compound; symmetry; case; method; calculated band gap [eV]; experiment
TiOF2; C2/c, No. 15; -; HSE06 hybrid DFT; 3.80; TiOF2 (cubic, Pm-3m): band gap 2.97 eV (powder, UV-Vis diffuse reflectance)
Rb4CuAgP2; C2/m; C2/m order with 33% unlike pairs; vdW-DF2; 0.94; -
Cd4HgZnTe6; P3m1, No. 156; under uniaxial strain of +3% in the [0001] direction, other dimensions fixed; HSE06 hybrid DFT; 0.92; -
K4Na2SbBi; P-6m2, No. 187; under uniaxial strain of -3.6% in the [1-100] direction, other dimensions fixed; PBE0; 1.22; -
MnFeHfSn2; I-4m2, No. 119; -; DFT (PBEsol); 0.00; -
Na2AlGaSSe3; P1; -; MS2; 3.04; -
Pb4SnS5; R-3m, No. 166; applied [11-20]–[1-100] shear of +2.25%; HSE06 hybrid DFT; 0.48; unstrained Pb0.8Sn0.2S (alloy, Pnma): band gap 1.22 eV (295 K, diffuse reflectance)
CaBSbO5; P3121, No. 152; -; AM05; 1.49; -
Pt2GeSi2; P63/mmc; -; r2SCAN meta-GGA; 0.00; -
AlSe; P63mc, No. 186; -; optB86b-vdW; 1.18; -
Hf2V3Co; R-3m, No. 166; -; r2SCAN meta-GGA; 0.00; -
Ca2N2Br; C2/c, No. 15; (010)-plane biaxial strain: +0.5%; DFT-LDA; 0.00; -
Pb2HgS2Cl2; C2/m; +3% biaxial strain in the (001) plane; rSCAN; 2.45; -
wurtzite-stannite MgCu2SiSe4; -; (010)-plane biaxial strain: +1.5%; HSE06 hybrid DFT; 2.05; -
FePt6Au; I4/mmm; on the lattice of FePt6Cu; PBEsol+DMFT; 0.00; -
SrPbSCl2; P2/m, No. 10; fixed SrCaSCl2 cell; DFT (PBEsol); 2.30; -